Simulation summary

| Formula | Space group | System | Functional | V/N [Å3/atom] | experimental value |
|---|---|---|---|---|---|
| MnFe₃B₄ | No. 6 | -2% equibiaxial strain in (001) | PET-OMat-S (machine-learned potential) | 7.9 | - |
| ordered In₀.₅Ga₁.₅O₃ | No. 8 | 4.5 GPa | LDA | 10.5 | - |
| Fe₃Co₅ | No. 38 | -1.2% equibiaxial strain in (001) | MEAM (force field) | 11.3 | - |
| In₃SbP₂ | No. 119 | -1% equibiaxial strain in (110) | WC | 28.5 | - |
| Hf2CoNiSi2 | R3m | - | PET-OMat-S (machine-learned potential) | 16.1 | - |
| ZrO₂ | No. 29 | +2% equibiaxial strain in (100) | PBEsol | 11.6 | unstrained ZrO2 (Pca21): volume 11.28 Å³/atom (diffraction) |
| K₂ZnZrO₄ | No. 216 | - | PBEsol+U | 20.7 | - |
| LiAlNb₂O₆ | No. 25 | 4 GPa | MACE-MPA-0 (machine-learned potential) | 11.7 | - |
| BaSb₂O₆ | No. 162 | - | PW91 | 16.7 | volume 15.59 Å³/atom (294 K, diffraction) |
| ZrSiSe | No. 129 | - | PBE | 18.8 | volume 18.30 Å³/atom (diffraction) |
| K2NiF4-type Ca₂GeO₄ | - | - | PBEsol | 11.6 | Ca2GeO4 (Pnma): volume 14.46 Å³/atom (295 K, diffraction) |
| RuWO₅ | No. 107 | 3 GPa | PBEsol | 16.3 | - |
| Co₃Au₂Ag₃Sn₄ | No. 10 | - | PBE | 17.6 | - |
| Nb₂CN | No. 44 | -1.5% equibiaxial strain in (010) | PET-MAD-S 1.6 (machine-learned potential) | 11.0 | - |
| ordered Ga₀.₂₅Al₀.₇₅P₀.₂₅Sb₀.₂₅As₀.₅ | No. 38 | +2.4% equibiaxial strain in (001) | SevenNet-0+D3(BJ) (machine-learned potential) | 23.6 | - |
| LaYPt4Ga4 | P4mm | -2% biaxial strain in the (001) plane | PBEsol | 18.2 | - |
| CrFeO₃ | No. 161 | +1% equibiaxial strain in (0001) | PBE | 10.0 | - |
| PbZnSSe | No. 160 | - | PBEsol | 27.6 | - |
| Hf2Nb | P-3m1 | - | PBE | 21.4 | - |
| CsSnIBr₂ perovskite | No. 123 | ε_[110] = -1%, uniaxial | PET-MAD-S 1.6 (machine-learned potential) | 42.1 | - |
| Pb₂O₃ | No. 14 | - | MACE-MPA-0 (machine-learned potential) | 16.4 | volume 15.28 Å³/atom (diffraction) |
| Ag₃NbS₂Te₂ | No. 35 | - | PET-OMat-S (machine-learned potential) | 28.0 | - |
| Al5P3As2 | R3m | +2% uniaxial strain along [0001] | PBE | 22.2 | - |
| CsCl-type InBi | - | - | MACE-MPA-0 (machine-learned potential) | 29.4 | InBi (P4/nmm): volume 29.88 Å³/atom (diffraction) |